DFT results

According to HSE12s, Ag1 Al2 Y1 Zn1 in I4mm has a lowest zone-centre optic mode frequency (negative when imaginary) of 96.03 cm⁻¹.
According to HSE06 hybrid DFT, B2 TiCo in Pm-3m has a magnetic moment per atom of 0.46 Bohr magnetons per atom.
According to WC, Ga2 Mg6 N1 in Fm-3m has a formation energy of -0.34 eV/atom.
According to HSE06 hybrid DFT, lead hafnate (PbHfO3) in R3c has a theoretical Eg of 4.02 eV. When PbHfO3 (perovskite, Pbam) is measured, the band gap is 3.4 eV (optical measurement).